According to r²SCAN, anatase-type zirconium oxide (at 4 GPa) has a mean atomic volume of 14 Å³ per atom. When ZrO2 (P21/c) at ambient pressure is measured, the volume is 11.72 Å³/atom (diffraction). According to r²SCAN+SOC, GaLiPdBa [No. 160] has a mean atomic volume of 25 Å³ per atom. According to rVV10, Zr₂SSe₂Te [No. 156] has a mean atomic volume of 27 Å³ per atom. At the r²SCAN level, Al₂AuAg [No. 99] shows a mean atomic volume of 17 Å³ per atom. At the optPBE-vdW level, IrSF [P3m1] (at 2 GPa) shows a mean atomic volume of 16 Å³ per atom. At the optB88-vdW level, PbSi2CGe2 [Imm2] shows a mean atomic volume of 22 Å³ per atom. At the SOGGA level, Al3InSe4 [Pm-3m] shows a mean atomic volume of 21 Å³ per atom. At the GGA-PBEsol level, zinc-blende gallium antimonide [No. 216] (-1.5% biaxial strain in the (110) plane) shows a mean atomic volume of 28 Å³ per atom. According to GGA-PBEsol, CuZn₂As [No. 225] has a mean atomic volume of 15 Å³ per atom. At the HSE level, In₂BaO₄ [No. 11] shows a mean atomic volume of 16 Å³ per atom. Experimentally, In2BaO4 (P21/c) has a volume of 14.68 Å³/atom (diffraction). According to r²SCAN, Cu₂YLa [No. 225] has a mean atomic volume of 23 Å³ per atom. According to HISS, MgCaSrAs₂ [No. 36] has a mean atomic volume of 27 Å³ per atom. According to SG4, SnCu₁₀Ge [No. 12] (at 6 GPa) has a mean atomic volume of 12 Å³ per atom. According to HSE, AuBa₂ [No. 139] has a mean atomic volume of 43 Å³ per atom. According to r²SCAN, GaIn₂ScO₆ [No. 187] has a mean atomic volume of 12 Å³ per atom. According to optB86b-vdW, GeBi₄Te₇ [No. 164] (-0.8% uniaxial strain along [11-20]) has a mean atomic volume of 33 Å³ per atom. According to vdW-DF-cx, MoTi₃Ge₂ [No. 164] has a mean atomic volume of 15 Å³ per atom. At the optB88-vdW level, InRh₃Mg₂ [No. 65] (-2.25% uniaxial strain along [100]) shows a mean atomic volume of 16 Å³ per atom. At the BLYP level, In₂La₄O [No. 139] shows a mean atomic volume of 32 Å³ per atom. At the GGA-PBEsol level, Cd₃Mg₃S₅Se [No. 156] shows a mean atomic volume of 24 Å³ per atom. At the PET-MAD-S 1.6 (machine-learned potential) level, half-Heusler PtScSb [No. 216] (-2% biaxial strain in the (110) plane) shows a mean atomic volume of 21 Å³ per atom. According to optB88-vdW, gamma-magnesium orthogermanate (at 6 GPa) has a mean atomic volume of 10 Å³ per atom. Experiment gives Mg2GeO4 (Fd-3m) at ambient pressure a volume of 10.01 Å³/atom (diffraction). According to PET-OMat-S (machine-learned potential), GaY₃N [No. 221] has a mean atomic volume of 21 Å³ per atom. According to r²SCAN, chalcopyrite silver gallium telluride (+3% biaxial strain in the (110) plane) has a mean atomic volume of 32 Å³ per atom. Experiment gives unstrained AgGaTe2 (I-42d) a volume of 29.51 Å³/atom (diffraction). According to SCAN+rVV10, AlLu [No. 221] (-0.8% uniaxial strain along [001]) has a mean atomic volume of 21 Å³ per atom. According to GGA-PBEsol, CaMgSi (calcium magnesium silicide) [No. 129] has a mean atomic volume of 23 Å³ per atom. Measurements on CaMgSi (Pnma) find a volume of 22.93 Å³/atom (296 K, diffraction). According to HSE, ZrPdAg [I4mm] has a mean atomic volume of 18 Å³ per atom. According to GGA-PBEsol, AlIn₆N₆Sb [No. 160] has a mean atomic volume of 17 Å³ per atom. At the rSCAN level, GaNaAs [No. 12] (at 1.5 GPa) shows a mean atomic volume of 22 Å³ per atom. According to rev-vdW-DF2, Zr₂HfS₂Se₄ [No. 156] (+0.75% biaxial strain in the (0001) plane) has a mean atomic volume of 24 Å³ per atom. According to HISS, Bi₂Cu₂Ba [No. 129] has a mean atomic volume of 26 Å³ per atom. According to r²SCAN, Sn₄NiPd [No. 166] has a mean atomic volume of 21 Å³ per atom.